{"formula": "HfSnO4", "sg": "P-4m2", "case": "5 GPa", "xc": "DFT-PBEsol", "volume [Å3/atom]": 10.9}
{"formula": "AgCu2Sn", "sg": "Amm2", "case": "+1.5% equibiaxial strain in (100)", "xc": "optB88-vdW", "volume [Å3/atom]": 16.6}
{"formula": "YInAl2N4", "sg": "C2/m", "xc": "DFT (LDA)", "volume [Å3/atom]": 10.7}
{"formula": "STO (SrTiO3)", "sg": "Amm2", "xc": "PET-OMat-S (machine-learned potential)", "volume [Å3/atom]": 12.4, "measured": "SrTiO3 (Pm-3m): volume = 11.91 Å³/atom (diffraction)"}
{"formula": "Zn7HgS8", "sg": "P3m1", "xc": "MACE-MPA-0 (machine-learned potential)", "volume [Å3/atom]": 21.0}
{"formula": "B2 IrAl", "xc": "DFT-r2SCAN", "volume [Å3/atom]": 13.5}
{"formula": "ordered In0.5Al0.5N", "sg": "P-4m2", "xc": "PET-OMat-S (machine-learned potential)", "volume [Å3/atom]": 13.1}
{"formula": "karrooite (magnesium dititanate)", "xc": "PET-MAD-S 1.6+D3(BJ) (machine-learned potential)", "volume [Å3/atom]": 11.3, "measured": "volume = 11.37 Å³/atom (diffraction)"}
{"formula": "Ba3IrCr2O9", "sg": "P6_3/mmc", "xc": "PBE+U", "volume [Å3/atom]": 13.5}
{"formula": "InAl3C3", "sg": "P-6m2", "case": "uniaxially strained by +0.5% along [0001]", "xc": "DFT (LDA)", "volume [Å3/atom]": 13.2}
{"formula": "Sc4AlN5", "sg": "R-3m", "xc": "PET-OMat-S (machine-learned potential)", "volume [Å3/atom]": 10.9}
{"formula": "ordered Hg0.5Zn0.5Se", "sg": "P3m1", "xc": "DFT-PBEsol", "volume [Å3/atom]": 25.6}